DFT results

When HfGeO4 in Cmmm, orthorhombic (-1.5% (001) biaxial strain) is calculated with SevenNet-l3i5 (machine-learned potential), the strain-induced change in total energy is 5.877 meV/atom and the mean in-plane stress (negative in compression) is -5.700 GPa.
We ran PBEsol on BeLa3PS4 in P-43m, cubic (biaxially strained by +2% in the (001) plane, cell otherwise fixed) and found that its strain-induced change in total energy is 9.084 meV/atom and its mean in-plane stress (negative in compression) is 2.883 GPa.
We ran PBE on anatase TiO2 and found that its cell volume per atom is 11.7 A^3/atom. In the lab, TiO2 (I41/amd) shows a volume of 11.37 Å³/atom (298 K, diffraction).
When GeSb4Se4 in P-3m1, trigonal is calculated with LDA, the lowest q = 0 optical phonon frequency ν_opt (minus sign if imaginary) is 28.21 cm⁻¹.
When InNa7O4 in Cmmm is calculated with PBE, the cell volume per atom is 17.9 A^3/atom.
When zircon (ZrSiO4) (biaxially strained by +3% in the (100) plane, cell otherwise fixed) is calculated with HSE06@PBE, the calculated VBM–CBM gap is 6.42 eV. Experiment gives unstrained ZrSiO4 (body-centred tetragonal, I41/amd) a band gap of 6.5 eV (approximate).
When SnO2 in I-42d, tetragonal is calculated with HSE06, the calculated Eg^dir is 4.015 eV. In experiments on SnO2 (rutile, P42/mnm), the band gap is 3.8 eV (powder, UV-vis-NIR diffuse reflectance).
We ran PBEsol on FeSeO4 in Cmcm, orthorhombic (remark: not the ground state; without LO-TO splitting) and found that its ω_max(Γ) is 742 cm⁻¹.
When RuRhCo2 in Cm, monoclinic (biaxially strained by +2% in the (010) plane, cell otherwise fixed) is calculated with PBEsol, the magnetic moment is 0.85 μB per atom.
We ran r2SCAN+rVV10 on bcc Fe in Im-3m and found that its magnetic moment is 2.60 μB per atom. In experiments on Fe (Im-3m), the saturation moment per atom is 2.2 μB (bcc, 0 K).
When SiC in R3m, rhombohedral is calculated with MACE-MPA-0 (machine-learned potential), the cell volume per atom is 10.7 A^3/atom. In the lab, SiC (P3m1) shows a volume of 10.34 Å³/atom (diffraction).
When Tb2BiO2 in I4/mmm, tetragonal (-1.5% (100) biaxial strain) is calculated with PET-OMat-S (machine-learned potential), the strain-induced change in total energy is 3.822 meV/atom and the mean in-plane stress (negative in compression) is -1.899 GPa.
When InGaSb2 in Pm, monoclinic is calculated with MACE-MPA-0 (machine-learned potential), the cell volume per atom is 32.9 A^3/atom.
We ran WC on NiCu5Al2 in R-3m, rhombohedral (-3% (11-20) biaxial strain) and found that its density of states within about 0.2 eV of the Fermi energy is 0.301 states/eV per atom, its strain-induced change in total energy is 24.23 meV/atom and its mean in-plane stress (negative in compression) is -11.61 GPa.
When Al2SeS in R3m, rhombohedral is calculated with PBE+D3, the hole effective mass mh* harmonically averaged over directions is 0.529 m_0, the G_VRH is 20.05 GPa, the isotropic Young's modulus in the Voigt–Reuss–Hill (VRH) scheme is 50.32 GPa, the elastic stiffness c11 is 103.2 GPa and the elastic stiffness c12 is 26.35 GPa.
We ran PBEsol on Ba8Bi4OH2 in I4/mmm, tetragonal and found that its elastic stiffness c33 is 66.36 GPa, its elastic stiffness c44 is 15.54 GPa, its Poisson's ratio (Voigt–Reuss–Hill average) is 0.248, its vL (polycrystal) is 3.093 km s⁻¹, its transverse elastic wave velocity in the polycrystal is 1.791 km s⁻¹ and its elastic Debye temperature θD is 182.8 K.